First-principles data

1. LaB4C4 [P-6m2, no. 187]: SCAN DOS near E_F (about ±0.2 eV) 0.407 states/eV per atom
2. Ge3Si3C2 [Pm], +1.5% biaxial strain in the (001) plane: AM05 DOS near E_F (about ±0.2 eV) 0.162 states/eV per atom
3. CoSnBi [R-3m, no. 166]: r2SCAN+D3(BJ) DOS near E_F (about ±0.2 eV) 0.586 states/eV per atom
4. In2B2Sb3As [P3m1, no. 156]: vdW-DF-cx DOS near E_F (about ±0.2 eV) 0.188 states/eV per atom
5. La2FeO4 [I4/mmm, no. 139]: r2SCAN DOS near E_F (about ±0.2 eV) 0.256 states/eV per atom, DOS spin polarization near E_F -58.59 %, max. atomic spin moment m_s 3.367 Bohr magnetons
6. Mn3CoNi4 [P4/mmm, no. 123]: LDA DOS near E_F (about ±0.2 eV) 1.608 states/eV per atom, DOS spin polarization near E_F -3.88 %, max. atomic spin moment m_s 1.623 Bohr magnetons
7. LaAgIn5 [P4/mmm, no. 123], -0.75% biaxial strain in the (001) plane: HSE06 DOS near E_F (about ±0.2 eV) 0.339 states/eV per atom, total energy per atom referenced to zero strain 0.669 meV/atom, mean biaxial stress (tension positive) -0.609 GPa
8. CoPtPdNi5 [P4/mmm], +1% uniaxial strain along [110]: r2SCAN DOS near E_F (about ±0.2 eV) 0.980 states/eV per atom, DOS spin polarization near E_F -68.03 %, max. atomic spin moment m_s 2.086 Bohr magnetons
9. Nb2MoRu [P4/mmm, no. 123]: PBEsol DOS near E_F (about ±0.2 eV) 0.488 states/eV per atom, polycrystalline shear modulus in the Voigt-Reuss-Hill approximation 98.59 GPa, polycrystalline Young's modulus (Hill) 260.9 GPa, second-order elastic constant C11 419.2 GPa, second-order elastic constant C12 170.2 GPa, second-order elastic constant C13 150.4 GPa
10. hexagonal Mn3Ge [P63/mmc], +1.5% uniaxial strain along [0001]: PBEsol DOS near E_F (about ±0.2 eV) 1.253 states/eV per atom, DOS spin polarization near E_F 49.54 %, max. atomic spin moment m_s 1.493 Bohr magnetons, total energy per atom referenced to zero strain 2.526 meV/atom, uniaxial normal stress (compression negative) 5.260 GPa [experiment: unstrained Mn3Ge (hexagonal, breathing kagome, P63/mmc): ordered moment = 2.2 μB (for Mn, 10 K, polarized neutron diffraction)]
11. Au2SnSb2 [R-3m, no. 166], -1.5% biaxial strain in the (0001) plane: r2SCAN DOS near E_F (about ±0.2 eV) 0.449 states/eV per atom, mean biaxial stress (tension positive) -0.867 GPa
12. ordered Ta0.5Nb0.5Ir3 [P-6m2, no. 187], +4.5% biaxial strain in the (0001) plane, other dimensions held: PBEsol DOS near E_F (about ±0.2 eV) 0.441 states/eV per atom, total energy per atom referenced to zero strain 133.6 meV/atom, mean biaxial stress (tension positive) 28.79 GPa
13. V4CuAgGa2 [Pm]: r2SCAN DOS near E_F (about ±0.2 eV) 0.575 states/eV per atom
14. HfIr [P4/mmm, no. 123], on the lattice of NbIr: LDA DOS near E_F (about ±0.2 eV) 0.794 states/eV per atom, Fermi velocity averaged over the Fermi surface 6.429 10⁵ m/s, polycrystalline shear modulus in the Voigt-Reuss-Hill approximation 65.01 GPa, polycrystalline Young's modulus (Hill) 182.8 GPa, second-order elastic constant C11 483.6 GPa, second-order elastic constant C12 175.2 GPa
15. RuSb [Pnma, no. 62], +1.6% biaxial strain in the (010) plane: revTPSS DOS near E_F (about ±0.2 eV) 0.874 states/eV per atom
16. SbSe [Imm2, no. 44], -1.5% biaxial strain in the (010) plane: rev-vdW-DF2 DOS near E_F (about ±0.2 eV) 0.092 states/eV per atom, total energy per atom referenced to zero strain 5.353 meV/atom, mean biaxial stress (tension positive) -1.977 GPa
17. Ca2ZrS2Se2 [I4/mmm, no. 139]: WC DOS near E_F (about ±0.2 eV) 0.107 states/eV per atom
18. delta-AuSn [P63/mmc, no. 194], -2% biaxial strain in the (0001) plane: LDA (VWN) DOS near E_F (about ±0.2 eV) 0.333 states/eV per atom, Fermi velocity averaged over the Fermi surface 11.59 10⁵ m/s
19. Au4CuBi4 [I-42m, no. 121], at 4 GPa: r2SCAN+D3(BJ)+SOC DOS near E_F (about ±0.2 eV) 0.419 states/eV per atom
20. GeC [P-4m2], on the lattice of SiC: HSE06 DOS near E_F (about ±0.2 eV) 0.205 states/eV per atom
21. ZnPb4SeTe4 [Imm2], on the lattice of ZnHg4SeTe4: r2SCAN DOS near E_F (about ±0.2 eV) 0.114 states/eV per atom
22. LiMnAs [P4/nmm, no. 129]: LDA (remark: not the ground state) DOS near E_F (about ±0.2 eV) 0.580 states/eV per atom, DOS spin polarization near E_F -29.47 %, max. atomic spin moment m_s 1.520 Bohr magnetons, E_MAE (easy axis > 0) 0.069 meV/atom, MAE per unit volume (positive for easy-axis anisotropy) 0.736 MJ/m³, orbital moment of the most magnetic element 0.049 Bohr magnetons [experiment: LiMnAs (tetragonal, antiferromagnetic, P4/nmm): ordered moment = 3.72 μB (for Mn, 1.6 K, neutron powder diffraction)]
23. Mg3Co4Ga [P4/mmm, no. 123]: PBEsol DOS near E_F (about ±0.2 eV) 1.176 states/eV per atom, DOS spin polarization near E_F -58.30 %, polycrystalline shear modulus in the Voigt-Reuss-Hill approximation 64.12 GPa, polycrystalline Young's modulus (Hill) 162.3 GPa, second-order elastic constant C11 171.9 GPa, second-order elastic constant C12 99.96 GPa
24. Hf5Se4 [I4/m, no. 87], on the lattice of Hf5Te4: PBEsol+SOC DOS near E_F (about ±0.2 eV) 0.680 states/eV per atom